DFT results

crystal, symmetry, case, method, remark, result, measured
ordered Cd₀.₅Zn₀.₅O, R-3m, -, DFT (PBEsol), -, lattice parameter along the a axis 3.160 angstrom; c lattice constant 15.73 angstrom; mass per unit volume 7.682 g/cm^3; avg. NN distance r_NN 2.206 angstrom; Cd–neighbour distance averaged over the 6 closest atoms 2.339 angstrom, -
ordered AlSe₀.₅S₀.₅, R3m, "isolated sheet, 2 layers", PBE0@PBE, doubtful, ionisation energy 6.60 eV, -
ZrNBr, Pmmn, -, r2SCAN+D3(BJ), -, lattice parameter along the a axis 3.611 angstrom; lattice constant b 4.104 angstrom; c lattice constant 8.700 angstrom; mass per unit volume 4.769 g/cm^3; avg. NN distance r_NN 2.346 angstrom; mean interlayer spacing ⟨d⟩ 8.700 angstrom, "a = 3.581, b = 4.116, c = 8.701 Å (diffraction, on the paper's own axes)"
Cd₂Sn₃O₈, C2/m, -, DFT (PBE), without LO-TO splitting, maximum zone-center phonon frequency (no LO-TO splitting) 615 1/cm, -
InTe, P6₃/mmc, "isolated sheet, 3 layers", r2SCAN meta-GGA, -, conduction band minimum below the vacuum level 4.17 eV, -
ordered Hf₀.₅Zr₀.₅O₂(110) surface, I4₁/a, 7.1 Å film, DFT (PBE), -, calculated minimum direct energy gap 3.581 eV, -
lacunar spinel GaTa₄Se₈, -, "neutral Ga_Se defect (3-fold site), 26-atom cell", DFT (PBE), -, average DOS within approximately ±0.4 eV of the Fermi level 0.342 states/eV per atom, -
Hf₂CN, P-3m1, "neutral V_Hf defect, 36-atom cell, from the pure elements", optB88-vdW, doubtful: it includes the strain energy of another functional's geometry, energy of formation 6.01 eV, -
Sc₂InGaO₆, P-3m1, -, HSE06 hybrid DFT, -, calculated largest energy gap near the Fermi level 3.511 eV; calculated HOMO-LUMO gap 3.511 eV, -
beta-Sn, I41/amd, "(110) surface, 6.3 Å film", DFT (PBEsol), doubtful, average DOS within approximately ±0.2 eV of the Fermi level 0.932 states/eV per atom, -
Sr₂ZrTiO₆, I4/m, -, DFT (PBE), -, lattice parameter along the a axis 5.688 angstrom; c lattice constant 8.162 angstrom; mass per unit volume 5.161 g/cm^3; avg. NN distance r_NN 2.125 angstrom; smallest interatomic separation 1.982 angstrom, -
NaLiAl₂Se₄, C222₁, "neutral Fᵢ defect, 32-atom cell, from the pure elements", WC, doubtful: it includes the strain energy of another functional's geometry, energy of formation -2.77 eV, -